Simulation summary

Within r²SCANh, trigonal Cs$_{3}$Bi$_{2}$Br$_{9}$ (on the r2SCAN+rVV10 structure) is found to have a calculated E$_{g}$ of 3.26 eV. As measured, it has a band gap of 2.59 eV (undoped).
Within HSE06, Pb$_{2}$O$_{3}$ (P2$_{1}$/c, No. 14) (on the r2SCAN structure) is found to have a calculated E$_{g}$ of 1.99 eV.
Within revPBE, LaTe$_{3}$ (Cmcm, No. 63) (remark: it relaxed far from the starting structure) is found to have an enthalpy of formation of -1.07 eV atom⁻¹.
Within vdW-DF-cx, Cr$_{2}$SiO$_{4}$ (Fddd, No. 70) is found to have a calculated E$_{g}$ of 1.69 eV.
siderite (FeCO$_{3}$) (R$\bar{3}$c, No. 167) was studied in MS2, Reuss's bound, as under hydrostatic pressure, where its bulk modulus B$_{0}$ equals 158 GPa. As measured, it has a bulk modulus of 117 GPa.
Sr3Cu2Sc2O5S2 (I4/mmm) (on the r2SCAN structure) was studied in CAM-B3LYP, where its calculated E$_{g}$ equals 6.02 eV. In the lab, it shows an optical gap of 3.1 eV (polycrystal, direct, bulk sample).
TbB$_{4}$ (P4/mbm, No. 127) was studied in r²SCAN0, where its enthalpy of formation equals -0.68 eV atom⁻¹.
LaFe4Sb12 (Im-3) was studied in vdW-DF-cx, where its Fe spin moment equals 0.27 Bohr magnetons.
Within HSEsol, rock-salt CrN (Fm-3m) is found to have a Cr spin moment of 2.39 Bohr magnetons. Experiment gives it an ordered moment of 2.4 μB (for Cr, in the orthorhombic phase below the Néel point, by neutron diffraction).
alpha-Ti (P63/mmc) was studied in r²SCAN+D3, where its volume equals 16.9 A^3/atom. In the lab, it shows a volume of 17.64 Å³/atom (diffraction).
Li$_{2}$PbGeS$_{4}$ (I$\bar{4}$2m, No. 121) was studied in r²SCAN+rVV10, where its atomisation energy per atom equals 3.80 eV atom⁻¹.
Within PBE, BaCuSeF (P4/nmm) is found to have a lattice parameter a of 4.254 Å and a c lattice constant of 9.223 Å. Measurements on it find a = 4.239, c = 9.122 Å.